First-principles data

compound & symmetry & case & theory & atomic volume [Å^3/atom] & experiment \\
\hline
rhombohedral ordered BiSbS$_{1.5}$Se$_{1.5}$ & R3m & +0.5% uniaxial strain parallel to [1$\bar{1}$00] & revPBE+D3 & 26.6 & - \\
tetragonal ZrMoCoSi$_2$ & I$\bar{4}$m2 & - & MACE-MPA-0 (machine-learned potential) & 15.2 & - \\
simple cubic germanium & - & - & DFT-r2SCAN & 19.2 & Ge (Fd-3m): volume 22.64 Å³/atom (298 K, diffraction) \\
orthorhombic AuGa$_3$ & Amm2 & - & DFT-PBEsol & 17.5 & - \\
monoclinic Fe$_3$Ni$_4$ & C2/m & -2% (100) biaxial strain & EAM (force field) & 10.4 & - \\
orthorhombic BaCl$_2$ (barium chloride) & Pnma & -2.4% (001) biaxial strain & DFT-PBEsol & 27.4 & unstrained BaCl2 (Pnma): volume 29.24 Å³/atom (diffraction) \\
GaAl3N4 & P3m1 & +3% biaxial strain in the (0001) plane & PW91 & 11.5 & - \\
cubic CdCuAl$_4$O$_8$ & F$\bar{4}$3m & - & SevenNet-l3i5 (machine-learned potential) & 10.3 & - \\
orthorhombic EuAu$_5$Si$_3$ & Cmcm & - & PBE+U & 20.2 & - \\
CaNb2O6 & P42/mnm & - & DFT-PBEsol & 12.5 & CaNb2O6 (Pbcn): volume 12.41 Å³/atom (diffraction) \\
monoclinic Sn$_6$S$_5$Se & P2/m & - & DFT-PBEsol & 24.0 & - \\
orthorhombic MnFeNi$_2$ & Cmmm & +2.4% (100) biaxial strain & DFT-PBEsol & 11.2 & - \\
hexagonal Ti$_2$Ga & P6$_3$/mmc & +2% uniaxial strain parallel to [11$\bar{2}$0] & DFT-PBE & 16.3 & unstrained Ti2Ga (P63/mmc): volume 16.15 Å³/atom (diffraction) \\
CuPt-ordered In$_{0.5}$Ga$_{0.5}$Sb & - & - & DFT-PBEsol & 31.6 & - \\
rhombohedral ordered Pb$_3$P$_{0.5}$As$_{1.5}$ & R$\bar{3}$m & +1% (0001) biaxial strain & PET-OMAD-S (machine-learned potential) & 32.6 & - \\
rhombohedral ordered MgSn$_{0.5}$Si$_{0.5}$O$_3$ & R3 & - & DFT-PBE & 10.3 & - \\